Benchmark for C5H6OS2 (P21/c)

Volume: calculated: r2SCAN+rVV10 10.82 Å³/atom | lab: 11.41 Å³/atom (100 K, diffraction)